Computed values

Q: What does CAM-B3LYP give for SO<sub>2</sub> (sulfur(IV) oxide) in P2<sub>1</sub>, No. 4 (at p = 1 GPa)?
A: The theoretical minimum direct energy gap is 8.073 eV.

Task: estimate the GW (G0W0 from PBE) result for MgCN<sub>2</sub> (magnesium cyanamide) in R-3m, No. 166 (uniaxially strained by -1% along [0001]).
Answer: theoretical minimum direct energy gap 6.502 eV

Task: estimate the GW (G0W0 from r2SCAN) result for In<sub>3</sub>Ga<sub>4</sub>AlAs<sub>8</sub> in Pm, No. 6 ((010)-plane biaxial strain: +1%).
Answer: theoretical minimum direct energy gap 0.592 eV

Task: estimate the HISS result for C<sub>16</sub>H<sub>22</sub>N<sub>2</sub>O<sub>4</sub>S in P1, No. 1 (at p = 2 GPa).
Answer: theoretical minimum direct energy gap 2.365 eV and hole effective mass m<sub>h</sub>* harmonically averaged over directions 0.982 m_0

Task: estimate the HSE result for Au<sub>3</sub>PSSe<sub>3</sub> in Cm, No. 8 (remark: doubtful: it relaxed to a cell whose proportions differ from the given one's by over 8%).
Answer: theoretical minimum direct energy gap 1.520 eV and hole effective mass m<sub>h</sub>* harmonically averaged over directions 0.561 m_0

Task: estimate the r²SCAN result for KLiCd<sub>3</sub>O<sub>4</sub> in Cm, No. 8 (fixed KLiZn<sub>3</sub>O<sub>4</sub> cell).
Answer: theoretical minimum direct energy gap 1.156 eV

Q: What does SCAN0 give for C4H7BrINS2 in Cc?
A: The theoretical minimum direct energy gap is 4.552 eV.

Q: What does GGA-PBEsol give for MgLi<sub>2</sub>GeS<sub>4</sub> in I-42m, No. 121 (fixed MgLi<sub>2</sub>SnS<sub>4</sub> cell)?
A: The theoretical minimum direct energy gap is 2.425 eV.

Q: What does optB88-vdW give for CaZn<sub>2</sub>O<sub>3</sub> in Immm, No. 71 (at p = 5 GPa)?
A: The theoretical minimum direct energy gap is 2.019 eV.

Q: What does HSE06+D3(BJ) give for LuHI<sub>2</sub> in P6<sub>3</sub>/mmc, No. 194?
A: The theoretical minimum direct energy gap is 4.033 eV.

Q: What does MN15 give for WZ gallium(III) arsenide ((11-20)-plane biaxial strain: -1.5%)?
A: The theoretical minimum direct energy gap is 2.676 eV.
When unstrained GaAs (F-43m) is measured, the band gap is 1.4 eV (300 K).

Q: What does HSE06@PBE give for MgZnO2 in R-3m?
A: The theoretical minimum direct energy gap is 4.874 eV.
In experiments on MgZnO2 (alloy, P63mc), the band gap is 4.5 eV (film).

Task: estimate the PBE0@PBE result for wolframite-type magnesium tungsten oxide in P2/c, No. 13 (uniaxially strained by +0.75% along [100]).
Answer: theoretical minimum direct energy gap 5.940 eV
In experiments on unstrained MgWO4 (wolframite, P2/c), the band gap is 4.06 eV (direct, optical absorption).

Task: estimate the DD-r2SCANH result for AgC5N6H3 in P21/c (+1.2% uniaxial strain along [001]).
Answer: theoretical minimum direct energy gap 4.360 eV

Q: What does HSE03 give for Na<sub>4</sub>Li<sub>4</sub>HfTiO<sub>8</sub> in P-1, No. 2?
A: The theoretical minimum direct energy gap is 4.229 eV.

Task: estimate the DD-RSH-CAM result for PdO<sub>2</sub>F<sub>2</sub> in P-1, No. 2.
Answer: theoretical minimum direct energy gap 3.306 eV

Task: estimate the HSE result for HfAl<sub>2</sub>F<sub>8</sub> in C2/m, No. 12 ((010)-plane biaxial strain: +2%).
Answer: theoretical minimum direct energy gap 4.037 eV, hole effective mass m<sub>h</sub>* harmonically averaged over directions 1.959 m_0, energy difference ΔE with respect to the unstrained lattice 4.404 meV per atom and average in-plane normal stress (+ tensile, − compressive) 2.915 GPa

Task: estimate the HSE result for MgCd5Se6 in P-62m.
Answer: theoretical minimum direct energy gap 1.455 eV

Task: estimate the AM05 result for CsAlTe<sub>2</sub> in Immm, No. 71.
Answer: theoretical minimum direct energy gap 2.222 eV

Q: What does HSE give for Ga2Al3P5 in Cm (+0.75% uniaxial strain along [100])?
A: The theoretical minimum direct energy gap is 2.757 eV and the 50th-percentile optical transition energy is 5.521 eV.

Q: What does HSE give for LaAu2InO4 in C2/m?
A: The theoretical minimum direct energy gap is 2.570 eV.

Task: estimate the DD-r2SCANH result for fcc argon (at p = 6 GPa).
Answer: theoretical minimum direct energy gap 14.26 eV
In the lab, Ar (fcc, Fm-3m) at ambient pressure shows a band gap of 14.2 eV.

Q: What does WC give for Al<sub>2</sub>GeSe in I-42d, No. 122 ((001)-plane biaxial strain: -2.4%)?
A: The theoretical minimum direct energy gap is 1.329 eV.

Q: What does evGW0@r2SCAN give for LiAgAlInS<sub>4</sub> in I-4, No. 82 (+0.75% [001]/[100] shear strain)?
A: The theoretical minimum direct energy gap is 3.507 eV.

Task: estimate the mTASK result for ilmenite-type magnesium metagermanate in R-3, No. 148 (+1% uniaxial deformation along [0001], cell otherwise fixed).
Answer: theoretical minimum direct energy gap 6.448 eV
Experimentally, unstrained MgGeO3 (Pbca) has an optical gap of 5.68 eV (polycrystal, 295 K, diffuse reflectance).

Q: What does HSE06+D3(BJ) give for C<sub>2</sub>H<sub>8</sub>FN<sub>4</sub>O<sub>4</sub>P in Cc, No. 9 (at p = 4.5 GPa)?
A: The theoretical minimum direct energy gap is 6.506 eV.

Task: estimate the HSE result for Cs2Na2HfSe4 in C222.
Answer: theoretical minimum direct energy gap 3.614 eV

Q: What does r2SCAN50 give for Cd<sub>2</sub>SeTe in P3m1, No. 156?
A: The theoretical minimum direct energy gap is 3.275 eV.

Q: What does r²SCAN give for chalcopyrite zinc silicon arsenide in I-42d, No. 122 (-3.6% biaxial strain in (110), no Poisson relaxation)?
A: The theoretical minimum direct energy gap is 1.020 eV.
Experiment gives unstrained ZnSiAs2 (chalcopyrite, I-42d) a smallest direct gap of 2.13 eV (300 K, A transition, pseudodirect material).

Task: estimate the HSE06@PBE result for RbYS<sub>2</sub> in R-3m, No. 166 (+1.2% [11-20]/[0001] shear strain).
Answer: theoretical minimum direct energy gap 4.086 eV

Q: What does DD-r2SCANH give for NaC<sub>9</sub>H<sub>7</sub>O<sub>7</sub> in P-1, No. 2 (uniaxially strained by -0.5% along [001])?
A: The theoretical minimum direct energy gap is 6.313 eV.

Q: What does r²SCAN give for C<sub>6</sub>H<sub>8</sub>Cl<sub>2</sub>N<sub>2</sub>Ni in P2/c, No. 13?
A: The theoretical minimum direct energy gap is 1.227 eV.